{"compound": "SnHfSiGeO7", "space_group": "P1, no. 1", "system": "[001] axis strained uniaxially by -3.6%", "method": "PET-OMAD-S (machine-learned potential)", "volume per atom [Å³ per atom]": 12.8}
{"compound": "Sn3PbSi2", "space_group": "Imm2, no. 44", "system": "+3.6% biaxial strain parallel to (100)", "method": "PET-OMat-S (machine-learned potential)", "volume per atom [Å³ per atom]": 33.2}
{"compound": "Ca2La4CoNi3", "space_group": "Cm, no. 8", "system": "+1% biaxial strain parallel to (001)", "method": "DFT (PBEsol)", "volume per atom [Å³ per atom]": 25.3}
{"compound": "hexagonal diamond Sn", "space_group": "P63/mmc", "method": "DFT (r2SCAN)", "volume per atom [Å³ per atom]": 35.3, "lab value": "Sn (I41/amd): volume 27.06 Å³/atom (298 K, diffraction)"}
{"compound": "tellurium", "space_group": "P3121, no. 152", "system": "at p = 1 GPa", "method": "hybrid DFT (HSE06)", "volume per atom [Å³ per atom]": 33.8, "lab value": "Te (P3121) at ambient pressure: volume 33.99 Å³/atom (diffraction)"}
{"compound": "PbSn4SeTe4", "space_group": "I4mm, no. 107", "method": "r²SCAN+rVV10", "volume per atom [Å³ per atom]": 31.5}
{"compound": "Cs2NaZnF6", "space_group": "Fm-3m, no. 225", "system": "at p = 8 GPa", "method": "OFR2", "volume per atom [Å³ per atom]": 14.2}
{"compound": "TiTa5", "space_group": "C2/m", "method": "MACE-MPA-0 (machine-learned potential)", "volume per atom [Å³ per atom]": 18.0}